Simulation summary

LDA run on dwornikite (NiSO4·H2O) finished: bulk modulus B = 83 GPa; vs measured: bulk modulus = 63.4 GPa (single crystal, single-crystal XRD in a diamond-anvil cell to 2.3 GPa)
PBEsol run on indium monoiodide (Cmcm) finished: V/N = 34.6 Å³/atom; vs measured: volume = 37.20 Å³/atom (diffraction)